| crystal | symmetry | case | functional | remark | result | measured |
|---|---|---|---|---|---|---|
| Ta3Ru | Immm, orthorhombic | - | HSE06 | doubtful: it includes the strain energy of another functional's geometry | relative energy vs. the P4/mmm polymorph 34.43 meV per atom | - |
| MoRh6Sn | P4/mmm, tetragonal | - | r2SCAN | - | room-temperature resistivity 17 μΩ-cm | - |
| Hf2Nb2CN3 | Pmmm, orthorhombic | lattice fixed to that of Hf2Zr2CN3 | PBEsol | - | average DOS within approximately ±0.2 eV of the Fermi level 0.397 states/eV per atom | - |
| GeBi2Te4 | R-3m | -0.5% uniaxial strain along [0001] | rVV10 | without LO-TO splitting | highest optical phonon frequency at Γ 140 1/cm | unstrained GeBi2Te4 (R-3m): highest zone-centre phonon 152 cm⁻¹ (single crystal, 300 K, Raman scattering) |
| NiAlSb | F-43m, cubic | - | optPBE-vdW | - | frequency of the lowest Γ-point optical mode (negative values denote imaginary frequencies) 187.9 1/cm | - |
| Zn4OTe3 | P-43m, cubic | - | optB88-vdW | - | atomic volume 25 Å^3/atom | - |
| Ni2Al3 | P6_3/mmc, hexagonal | lattice fixed to that of Ni2Si3 | LDA | - | average DOS within approximately ±0.2 eV of the Fermi level 0.480 states/eV per atom | - |
| SrAuGe | P-6m2, hexagonal | - | optB86b-vdW+U | - | average DOS within approximately ±0.2 eV of the Fermi level 0.420 states/eV per atom; mean Fermi speed 6.043 10⁵ m/s | - |
| Ga4AlAs2Sb3 | Imm2, orthorhombic | - | LDA | doubtful: the gap is so narrow that the bands may be crossed or inverted | calculated direct band gap 0.123 eV | - |
| Ge2As2Te5 | P-3m1, trigonal | - | vdW-DF2 | without LO-TO splitting | highest optical phonon frequency at Γ 163 1/cm | - |
| Ni3Si | Pm-3m | +2% uniaxial strain along [110] | PET-OMAD-S (machine-learned potential) | - | atomic volume 10 Å^3/atom | - |
| GeSn3 | I-42d | - | r2SCAN | - | average DOS within approximately ±0.2 eV of the Fermi level 0.021 states/eV per atom | - |
| SnGeBi2S5 | R3m, rhombohedral | - | r²SCAN+rVV10 | - | average DOS within approximately ±0.2 eV of the Fermi level 0.099 states/eV per atom | - |
| Pd2CuGa | P4/mmm, tetragonal | - | PET-OMat-S (machine-learned potential) | without LO-TO splitting | highest optical phonon frequency at Γ 215 1/cm | - |
| Rh2CoSb | I4/mmm, tetragonal | - | WC | - | average DOS within approximately ±0.2 eV of the Fermi level 0.532 states/eV per atom; mean Fermi speed 3.782 10⁵ m/s; spin polarization near the Fermi level -25.03 %; maximum local spin moment 1.653 μB | ordered moment 1.95 μB (single crystal, for Co, 25 K, XMCD sum rules) |
| Lu3TaN4 | Cmmm, orthorhombic | - | PBEsol | - | theoretical density 13.11 g/cm3; mean nearest-neighbour distance 2.249 Å; a-axis lattice constant 6.520 Å; unit cell dimension b 9.157 Å; length of lattice vector c 3.233 Å; average Lu-site bond length (6 nearest neighbors) 2.320 Å | - |
| AlHfBi | P4/nmm, tetragonal | - | PBEsol | - | frequency of the lowest Γ-point optical mode (negative values denote imaginary frequencies) 55.89 1/cm | - |
| Ti2NbRuAl4 | Pmmm, orthorhombic | - | SevenNet-0 (machine-learned potential) | doubtful: it relaxed to a cell whose proportions differ from the given one's by over 8% | atomic volume 16 Å^3/atom | - |
| TaGeSi | Cmmm, orthorhombic | - | r2SCAN | - | theoretical density 10.19 g/cm3; mean nearest-neighbour distance 2.711 Å; a-axis lattice constant 4.706 Å; unit cell dimension b 8.294 Å; length of lattice vector c 4.704 Å; average Ta-site bond length (10 nearest neighbors) 2.734 Å | - |
| BaAu2SiTe3Se | P1, triclinic | -0.8% strain applied along the [100] axis | PBEsol | without LO-TO splitting | highest optical phonon frequency at Γ 376 1/cm | - |
| Au2Al | C2/m, monoclinic | - | r²SCAN+SOC | - | average DOS within approximately ±0.2 eV of the Fermi level 0.235 states/eV per atom | - |
| InSnO2 | R-3m, rhombohedral | - | r2SCAN | - | average DOS within approximately ±0.2 eV of the Fermi level 0.113 states/eV per atom; direction-averaged ωp 5.778 eV; free-carrier plasma energy in the ab plane 6.974 eV; c-axis unscreened plasma energy 1.701 eV; ρ0λ averaged over transport directions 19.26 10⁻¹⁶ Ω m²; ab-plane ρ × λ 13.33 10⁻¹⁶ Ω m² | - |
| Si2CGe | Fmm2, orthorhombic | - | r2SCAN | - | atomic volume 16 Å^3/atom | - |
| Ga5Al3TeSe7 | P3m1, trigonal | -2.25% equibiaxial strain in (0001) | rVV10 | without LO-TO splitting | highest optical phonon frequency at Γ 443 1/cm | - |